DFT-PBE run on GeSiN2O (Cm), -3% uniaxial strain along [100], other dimensions held finished: electron effective mass m* = 0.45 m_e
GFN1-xTB (tight binding) run on W3NbSSe7 (P3m1) finished: density of electronic states g(E) within roughly 0.4 eV on either side of the Fermi level = 0.296 states/eV per atom
MACE-MPA-0 (machine-learned potential) run on SnBaAu2O4 (P-3m1) finished: bulk modulus = 53 GPa
PBE+U run on Ca4GdB3O10 (Cm) finished: unit-cell edge length a = 8.145 Å, unit cell dimension b = 16.16 Å, cell parameter along the c axis = 3.581 Å, ∠(a, c) of the conventional cell = 101.3 deg; vs expt.: a = 8.105, b = 16.032, c = 3.56 Å (295 K, powder XRD, on the paper's own axes)
PET-OMat-S (machine-learned potential) run on ScGaTa2O8 (Imm2), at 2.5 GPa finished: volume per atom = 12 A^3/atom
WC run on Li4Co3OF8 (Cm), -1% biaxial strain in the (100) plane finished: maximum local spin moment = 2.665 μ_B
MACE-MPA-0 (machine-learned potential) run on Ta2TiGe2Si4 (C2) finished: volume per atom = 15 A^3/atom
DFT-PBE run on IrRuK4O6 (C2) finished: formation enthalpy = -1.1 eV per atom
GFN1-xTB (tight binding) run on Al6P2As3Sb (Cm), ε_[001] = -0.8%, uniaxial finished: strain energy = 0.519 meV per atom, uniaxial normal stress (compression negative) = -0.951 GPa
DFT-PBEsol run on BiNd2O2 (I4/mmm), (001) in-plane biaxial strain of +2% finished: theoretical energy gap = 0.0 eV
PBE+U run on SnHgEuS4 (Pnn2) finished: volume per atom = 27 A^3/atom
SevenNet-l3i5 (machine-learned potential) run on Al2GaIn2P5 (R3m) finished: lowest Γ-point phonon frequency excluding acoustic modes (imaginary reported as negative) = 45.27 cm-1
DFT-PBE run on SiC (P63/mmc) finished: density of electronic states g(E) within roughly 0.2 eV on either side of the Fermi level = 0.115 states/eV per atom, energy relative to the P3m1 phase = 783.1 meV per atom
DFT (LDA) run on ZnCdS2 (P-4m2) finished: formation enthalpy = -0.8 eV per atom
DFT-r2SCAN run on Na3OCl (Pm-3m), (001) in-plane biaxial strain of -1% (remark: without LO-TO splitting) finished: highest-frequency Γ mode without LO–TO splitting = 446 cm-1
MACE-MPA-0 (machine-learned potential) run on barium aluminum niobate (Fm-3m) finished: volume per atom = 13 A^3/atom